Calculated properties

Ba2NdV3O11 (P21/c) by hybrid DFT (HSE06) (remark: 4f levels left out) → calculated band gap 5.2 eV
clinopyroxene MgGeO3 (C2/c) by hybrid DFT (HSE06) → calculated band gap 4.6 eV; vs lab value: MgGeO3 (Pbca): optical gap = 5.68 eV (polycrystal, 295 K, diffuse reflectance)
Mg2Al2Se4S (P-3m1) by r2SCAN+rVV10 → calculated band gap 2.0 eV
ZrGeO4 (I41/a) by DD-r2SCANH with spin-orbit coupling → calculated band gap 6.7 eV
AgAuTeS3 (P21/m) by r2SCANh → calculated band gap 0.6 eV
Be15WS16 (beryllium tungsten sulfide) (I-43m) by hybrid DFT (HSE06) → calculated band gap 1.2 eV
Ba3Sb2O6 (P-1) by hybrid DFT (HSE06) → calculated band gap 3.9 eV
Sb2TeS2 (R3m) by hybrid DFT (HSE06) → calculated band gap 0.9 eV
Bi3InTe6 (R3m) by r2SCAN+rVV10 → calculated band gap 0.7 eV
La8Hf15FeIr16 (P-4m2) by DFT (r2SCAN) → calculated band gap 0.0 eV
zinc-blende AlP (F-43m) by hybrid DFT (HSE06) → calculated band gap 2.3 eV; vs lab value: band gap = 2.45 eV (zincblende, 298 K, indirect)
GeS2-II by hybrid DFT (HSE06) → calculated band gap 3.5 eV; vs lab value: GeS2 (amorphous, glass): optical gap = 3.2 eV (approximate)